Q: What does PBEsol give for tetragonal Al5NiCo4 [P4/mmm, tetragonal]?
A: The a-axis length is 2.811 angstrom, the c lattice constant is 14.37 angstrom, the density is 6.279 g/cm3, the average nearest-neighbor distance is 2.449 angstrom and the minimum nearest-neighbour distance is 2.443 angstrom.

Q: What does r2SCAN give for monoclinic Y2K4Sb2Se7I [Cm, monoclinic] (close pair)?
A: The a-axis length is 14.92 angstrom, the b is 17.76 angstrom, the c lattice constant is 9.059 angstrom and the shortest I···I pair distance d_min is 4.091 angstrom.

Q: What does r2SCAN+rVV10 give for Co substituting for Al in InAlTe3 [R3m] (1 in 7)?
A: The a-axis length is 4.152 angstrom, the c lattice constant is 30.52 angstrom, the mean distance between the dopant and its 6 nearest neighbours is 2.635 angstrom and the relative change in volume per atom is 4.554 %.

Q: What does r2SCAN give for rhombohedral Ga4CuNi2Y [R-3m, rhombohedral]?
A: The a-axis length is 4.064 angstrom, the c lattice constant is 25.66 angstrom, the density is 7.449 g/cm3, the average nearest-neighbor distance is 2.527 angstrom and the minimum nearest-neighbour distance is 2.457 angstrom.

Task: estimate the r2SCAN result for cadmium at the germanium position (Cd(Ge)) in tetragonal Hf2Ge [I4/mcm, tetragonal] (1 in 8).
Answer: a-axis length 6.646 angstrom, c lattice constant 5.305 angstrom, mean distance between the dopant and its 10 nearest neighbours 2.850 angstrom and relative change in volume per atom 1.760 %

Q: What does r2SCAN give for monoclinic Mg2Sr5Ba5 [C2/m, monoclinic]?
A: The a-axis length is 18.54 angstrom, the b is 6.282 angstrom and the c lattice constant is 12.60 angstrom.

Q: What does r2SCAN give for iron orthovanadate-IV (remark: not the ground state)?
A: The a-axis length is 4.491 angstrom, the b is 5.515 angstrom and the c lattice constant is 4.781 angstrom.
In experiments on it, a = 4.511, b = 5.527, c = 4.851 Å (on the paper's own axes).

Task: estimate the HSE06 result for osmium at the iron position (Os(Fe)) in orthorhombic FeK2C4O4 [Fddd, orthorhombic] (1 in 4).
Answer: a-axis length 5.608 angstrom, b 11.62 angstrom, c lattice constant 23.70 angstrom, mean distance between the dopant and its 4 nearest neighbours 1.880 angstrom and relative change in volume per atom 1.953 %

Q: What does r2SCAN give for arsenic at the germanium position (As(Ge)) in trigonal Al3ZnCa3Ge2 [P31m, trigonal] (1 in 6)?
A: The a-axis length is 7.066 angstrom, the c lattice constant is 4.336 angstrom, the mean distance between the dopant and its 9 nearest neighbours is 2.961 angstrom and the relative change in volume per atom is 0.149 %.

Task: estimate the r2SCAN result for cubic InCuAuY [F-43m, cubic].
Answer: a-axis length 6.791 angstrom, density 9.844 g/cm3, average nearest-neighbor distance 2.941 angstrom and minimum nearest-neighbour distance 2.941 angstrom

Task: estimate the r2SCAN result for barium at the potassium position (Ba(K)) in orthorhombic dipotassium tritelluride (K2Te3) [Pnma, orthorhombic] (1 in 16).
Answer: a-axis length 16.25 angstrom, b 10.10 angstrom, c lattice constant 4.749 angstrom, mean distance between the dopant and its 8 nearest neighbours 3.626 angstrom and relative change in volume per atom 0.353 %

Q: What does r2SCAN give for rhombohedral Sn3ZnAu3 [R-3, rhombohedral]?
A: The a-axis length is 7.953 angstrom, the c lattice constant is 17.57 angstrom, the density is 10.48 g/cm3, the average nearest-neighbor distance is 2.732 angstrom and the minimum nearest-neighbour distance is 2.715 angstrom.

Task: estimate the r2SCAN result for monoclinic CrZr10Sb4As [C2, monoclinic].
Answer: a-axis length 12.39 angstrom, b 11.10 angstrom and c lattice constant 5.506 angstrom

Q: What does PBEsol give for tetragonal Co2ErGe2 [I4/mmm, tetragonal]?
A: The a-axis length is 3.885 angstrom, the c lattice constant is 10.08 angstrom, the density is 9.392 g/cm3, the average nearest-neighbor distance is 2.447 angstrom and the minimum nearest-neighbour distance is 2.301 angstrom.
Experiment gives Co2ErGe2 (I4/mmm) a = 3.95, c = 10.01 Å (powder X-ray diffraction).

Task: estimate the PBEsol result for Hf substituting for Ti (site 1 of 2) in TaTi3C4 [Cmmm] (1 in 12).
Answer: a-axis length 6.162 angstrom, b 8.707 angstrom, c lattice constant 3.083 angstrom, mean distance between the dopant and its 6 nearest neighbours 2.212 angstrom and relative change in volume per atom 1.572 %

Task: estimate the r2SCAN result for In substituting for Sn in Ba3Sn2O7 [I4/mmm] (1 in 4).
Answer: a-axis length 4.175 angstrom, c lattice constant 21.62 angstrom, mean distance between the dopant and its 6 nearest neighbours 2.144 angstrom and relative change in volume per atom 1.575 %

Task: estimate the r2SCAN+D3(BJ) result for triclinic Zr2Hf2S3Se5 [P1, triclinic].
Answer: a-axis length 3.724 angstrom, b 6.447 angstrom and c lattice constant 12.71 angstrom

Task: estimate the r2SCAN result for Ir2Rh9Pt [P4/mmm].
Answer: a-axis length 3.815 angstrom and c lattice constant 11.47 angstrom

Q: What does r2SCAN give for hafnium at the scandium position (Hf(Sc)) in rhombohedral SnSc2As [R-3m, rhombohedral] (1 in 14)?
A: The a-axis length is 3.785 angstrom, the c lattice constant is 21.90 angstrom, the mean distance between the dopant and its 3 nearest neighbours is 2.633 angstrom and the relative change in volume per atom is -0.392 %.

Q: What does PBEsol give for Co4Pd3 [Immm]?
A: The a-axis length is 2.622 angstrom, the b is 3.518 angstrom, the c lattice constant is 18.80 angstrom, the density is 10.63 g/cm3, the average nearest-neighbor distance is 2.443 angstrom and the minimum nearest-neighbour distance is 2.350 angstrom.

Task: estimate the r2SCAN result for barium at the lanthanum position (Ba(La)) (next to 2 Ge and 1 In) in monoclinic InLa4Ge [P21/m, monoclinic] (1 in 16).
Answer: a-axis length 6.084 angstrom, b 7.171 angstrom, c lattice constant 9.052 angstrom, mean distance between the dopant and its 3 nearest neighbours 3.300 angstrom and relative change in volume per atom 1.842 %

Task: estimate the r2SCAN result for Ge substituting for Si in Mg2SnSiN4 [I-42m] (1 in 5).
Answer: a-axis length 4.528 angstrom, c lattice constant 9.513 angstrom, mean distance between the dopant and its 4 nearest neighbours 1.872 angstrom and relative change in volume per atom 1.048 %

Task: estimate the r2SCAN result for tetragonal AuPd5As [P4/mmm, tetragonal].
Answer: a-axis length 3.999 angstrom and c lattice constant 6.988 angstrom

Q: What does rVV10 give for tin at the indium position (Sn(In)) in tetragonal Bi2InCu2Se2O4 [I4/mmm, tetragonal] (1 in 4)?
A: The a-axis length is 3.873 angstrom, the c lattice constant is 24.79 angstrom and the relative change in volume per atom is -1.492 %.